When ordered AlSe<sub>0.75</sub>S<sub>0.25</sub> (#156) is calculated with PBE+D3(BJ), the lowest optical phonon at the zone centre (negative if imaginary) is 22.60 cm⁻¹ and the mean electronic relative permittivity is 6.613.
When Al1 Ga4 In1 P6 (#8) is calculated with PET-OMat-S (machine-learned potential), the lowest optical phonon at the zone centre (negative if imaginary) is 56.07 cm⁻¹.
When Hf1 Sb2 Sr1 Te2 (#99) (-0.75% biaxial strain in the (100) plane) is calculated with GGA-PBEsol, the lowest optical phonon at the zone centre (negative if imaginary) is 50.18 cm⁻¹.
We ran GGA-PBE on As1 In3 P1 Sb1 (#44) and found that its lowest optical phonon at the zone centre (negative if imaginary) is 42.49 cm⁻¹.
We ran CHGNet 0.3.0 (machine-learned potential) on CuSeO4 (Cmcm) and found that its lowest optical phonon at the zone centre (negative if imaginary) is -37.70 cm⁻¹.
We ran GGA-PBE on O3 Pb1 Si1 (#221) and found that its lowest optical phonon at the zone centre (negative if imaginary) is 142.7 cm⁻¹.
We ran PBE+D3(BJ) on 2H-WSe<sub>2</sub> (-2.4% biaxial strain in the (0001) plane) and found that its lowest optical phonon at the zone centre (negative if imaginary) is 27.69 cm⁻¹.
When Al3 As1 Sb2 (#156) is calculated with PET-OMAD-S (machine-learned potential), the lowest optical phonon at the zone centre (negative if imaginary) is 44.47 cm⁻¹.
When ceria (CeO<sub>2</sub>) (+2% biaxial strain in the (111) plane, other dimensions held) is calculated with GGA-PBEsol, the lowest optical phonon at the zone centre (negative if imaginary) is 243.6 cm⁻¹, the mean electronic relative permittivity is 7.988 and the long-wavelength refractive index (mean over directions) is 2.826. Measurements on unstrained CeO2 (Fm-3m) find an electronic permittivity of 5.31 (single crystal, transmissivity and reflectivity) and a refractive index of 2.4.
When Ge1 O4 Ti1 (#14) (-1.5% uniaxial strain along [100]) is calculated with GGA-PBEsol, the lowest optical phonon at the zone centre (negative if imaginary) is 55.03 cm⁻¹, the mean electronic relative permittivity is 6.203 and the long-wavelength refractive index (mean over directions) is 2.491.
When Nb1 Si1 (#65) is calculated with MACE-MPA-0 (machine-learned potential), the lowest optical phonon at the zone centre (negative if imaginary) is -101.5 cm⁻¹.
We ran MACE-MPA-0 (machine-learned potential) on N4 Sn3 (#159) and found that its lowest optical phonon at the zone centre (negative if imaginary) is 63.49 cm⁻¹.
When Ni1 Se1 (#131) (+3% uniaxial strain along [001], other dimensions held) is calculated with PET-OMat-S (machine-learned potential), the lowest optical phonon at the zone centre (negative if imaginary) is 127.5 cm⁻¹.
When GeSiO4 (Cmmm) (+1.2% uniaxial strain along [100]) is calculated with GGA-PBEsol, the lowest optical phonon at the zone centre (negative if imaginary) is 182.9 cm⁻¹ and the mean electronic relative permittivity is 3.939.
When ordered Al<sub>0.5</sub>Ga<sub>0.5</sub>N (#156) is calculated with GGA-PBE, the lowest optical phonon at the zone centre (negative if imaginary) is 182.7 cm⁻¹, the mean electronic relative permittivity is 5.160, the long-wavelength refractive index (mean over directions) is 2.272 and the birefringence (extraordinary less ordinary index) is 0.040. In the lab, Al0.5Ga0.5N (alloy, P63mc) shows an electronic permittivity of 4.4 (film, in the basal plane, infrared ellipsometry).
We ran GGA-PBEsol on ordered Cd<sub>0.5</sub>Zn<sub>0.5</sub>Se (#160) (+3% biaxial strain in the (0001) plane) and found that its lowest optical phonon at the zone centre (negative if imaginary) is 42.27 cm⁻¹.
We ran PET-OMat-S (machine-learned potential) on ordered Sn<sub>0.5</sub>Ge<sub>0.5</sub>O<sub>2</sub> (#65) (+1% biaxial strain in the (001) plane) and found that its lowest optical phonon at the zone centre (negative if imaginary) is 79.66 cm⁻¹.
We ran PET-OMAD-S (machine-learned potential) on Hg3 S1 Te2 (#156) (+1.5% uniaxial strain along [0001]) and found that its lowest optical phonon at the zone centre (negative if imaginary) is 15.19 cm⁻¹.
We ran GGA-PBEsol on delafossite LuAgO<sub>2</sub> (+1.5% uniaxial strain along [11-20], other dimensions held) and found that its lowest optical phonon at the zone centre (negative if imaginary) is 78.30 cm⁻¹, its mean electronic relative permittivity is 5.329 and its long-wavelength refractive index (mean over directions) is 2.308.
When AlBNAs (P-6m2) is calculated with LDA, the lowest optical phonon at the zone centre (negative if imaginary) is -78.21 cm⁻¹.
When Bi1 Cd1 Sb1 Sn1 (#160) is calculated with PET-OMAD-S (machine-learned potential), the lowest optical phonon at the zone centre (negative if imaginary) is 21.96 cm⁻¹.
When Mg1 Pb1 (#123) is calculated with LDA (remark: doubtful), the lowest optical phonon at the zone centre (negative if imaginary) is 155.9 cm⁻¹.
We ran EAM (force field) on Co2 Fe1 Ni3 (#12) and found that its lowest optical phonon at the zone centre (negative if imaginary) is 159.4 cm⁻¹.
When Ba8 H2 O1 P4 (#139) is calculated with MACE-MPA-0 (machine-learned potential), the lowest optical phonon at the zone centre (negative if imaginary) is -132.1 cm⁻¹.
We ran r²SCAN on α-AlH<sub>3</sub> (+1% uniaxial strain along [0001]) and found that its lowest optical phonon at the zone centre (negative if imaginary) is 321.8 cm⁻¹.
We ran GGA-PBEsol on ordered Hg<sub>0.5</sub>Zn<sub>0.5</sub>S (#156) (+3% uniaxial strain along [11-20], other dimensions held) and found that its lowest optical phonon at the zone centre (negative if imaginary) is 40.89 cm⁻¹.
We ran PET-MAD-S 1.6 (machine-learned potential) on Ag3 Cl1 S1 (#146) and found that its lowest optical phonon at the zone centre (negative if imaginary) is 37.89 cm⁻¹.
When ordered AlP<sub>0.8</sub>As<sub>0.2</sub> (#119) is calculated with SevenNet-0 (machine-learned potential), the lowest optical phonon at the zone centre (negative if imaginary) is 82.57 cm⁻¹.
We ran GGA-PBEsol on K2TiF6 (P-3m1) (+4.5% shear strain between [11-20] and [1-100]) and found that its lowest optical phonon at the zone centre (negative if imaginary) is 34.02 cm⁻¹, its mean electronic relative permittivity is 2.331 and its long-wavelength refractive index (mean over directions) is 1.527. In the lab, unstrained K2TiF6 (P-3m1) shows a refractive index of 1.475 (at 589 nm).
When gamma-MoC is calculated with GGA-PBE, the lowest optical phonon at the zone centre (negative if imaginary) is 517.8 cm⁻¹.
We ran GGA-PBE on C1 Nb1 (#194) and found that its lowest optical phonon at the zone centre (negative if imaginary) is 75.54 cm⁻¹.
We ran WC on γ-TiH (#131) (-2.4% biaxial strain in the (001) plane) and found that its lowest optical phonon at the zone centre (negative if imaginary) is 207.8 cm⁻¹.